{"formula": "PtRhIrTi", "sg": "Pmmm, No. 47", "case": "under uniaxial strain of +1.5% in the [100] direction", "xc": "LDA", "computed band gap E_g [eV]": 0.00}
{"formula": "Al2GaInN3As", "sg": "Pm, No. 6", "xc": "HSE06", "computed band gap E_g [eV]": 0.00}
{"formula": "wurtzite CdSe", "measured": "band gap 1.7 eV (300 K)", "xc": "HISS", "computed band gap E_g [eV]": 1.97}
{"formula": "PtSn2HfS8", "sg": "C2/m, No. 12", "case": "-1.5% (100) biaxial strain", "xc": "HSE06", "computed band gap E_g [eV]": 1.59}
{"formula": "SbAs3O2S4", "sg": "Cm", "xc": "rVV10", "computed band gap E_g [eV]": 1.25}
{"formula": "SnLiCsBr4Cl2", "sg": "C2, No. 5", "xc": "HSE06", "computed band gap E_g [eV]": 3.38}
{"formula": "AuNi2ZnN", "sg": "P4/mmm, No. 123", "xc": "PBEsol", "computed band gap E_g [eV]": 0.00}
{"formula": "ZrBe5", "sg": "P6/mmm, No. 191", "xc": "MS2", "computed band gap E_g [eV]": 0.00}
{"formula": "Cd3ZnS4", "sg": "R3m", "xc": "optB88-vdW", "computed band gap E_g [eV]": 1.01}
{"formula": "CuSr2O2F2", "sg": "I4/mmm, No. 139", "xc": "HSE06", "computed band gap E_g [eV]": 0.00}
{"formula": "Sn2Al2Se3S", "sg": "Fmm2, No. 42", "case": "under uniaxial strain of -3% in the [010] direction", "xc": "LAK", "computed band gap E_g [eV]": 0.00}
{"formula": "In2TeSe", "sg": "Cm, No. 8", "xc": "HSE06+D3", "computed band gap E_g [eV]": 1.23}
{"formula": "Cu5As", "sg": "Cmmm", "case": "on the lattice of Fe5As", "xc": "HSE06", "remark": "doubtful: it relaxed to a cell whose proportions differ from the given one's by over 8%", "computed band gap E_g [eV]": 0.00}
{"formula": "Zn", "sg": "Fm-3m", "measured": "Zn (phase not stated): band gap 0 eV (a metal, no gap)", "xc": "MN15-L", "computed band gap E_g [eV]": 0.00}
{"formula": "Li5H4F", "sg": "C2/m, No. 12", "xc": "HSE06", "computed band gap E_g [eV]": 5.17}
{"formula": "TiAs", "sg": "P-6m2, No. 187", "case": "-1% (0001) biaxial strain", "measured": "unstrained TiAs (P63/mmc): band gap 0 eV (metallic, no gap)", "xc": "TPSS", "computed band gap E_g [eV]": 0.00}
{"formula": "Ba2InO3F", "sg": "P4/nmm", "measured": "band gap 4.28 eV (powder, diffuse reflectance)", "xc": "HISS", "computed band gap E_g [eV]": 4.51}
{"formula": "PtTa", "sg": "Pmma, No. 51", "measured": "PtTa (phase not stated): band gap 0 eV (a metal, no gap)", "xc": "r²SCAN+rVV10", "computed band gap E_g [eV]": 0.00}
{"formula": "NbS2IBr", "sg": "P-1", "case": "on the lattice of NbSe2IBr", "xc": "v2-sregTM", "computed band gap E_g [eV]": 1.46}
{"formula": "SnSrS2", "sg": "Cm, No. 8", "case": "fixed SrSnSe2 cell", "xc": "r2SCAN", "computed band gap E_g [eV]": 1.17}
{"formula": "B2 MnNi", "measured": "MnNi (L1_0, P4/mmm): band gap 0 eV (a metal, no gap)", "xc": "HSE06", "computed band gap E_g [eV]": 0.00}
{"formula": "BiK2LiF6", "sg": "R-3, No. 148", "xc": "HISS", "computed band gap E_g [eV]": 6.82}
{"formula": "Al3NiCu2Ti2Hf", "sg": "Amm2, No. 38", "xc": "AM05", "computed band gap E_g [eV]": 0.00}
{"formula": "InHf5", "sg": "P4/mmm, No. 123", "xc": "r2SCAN", "computed band gap E_g [eV]": 0.00}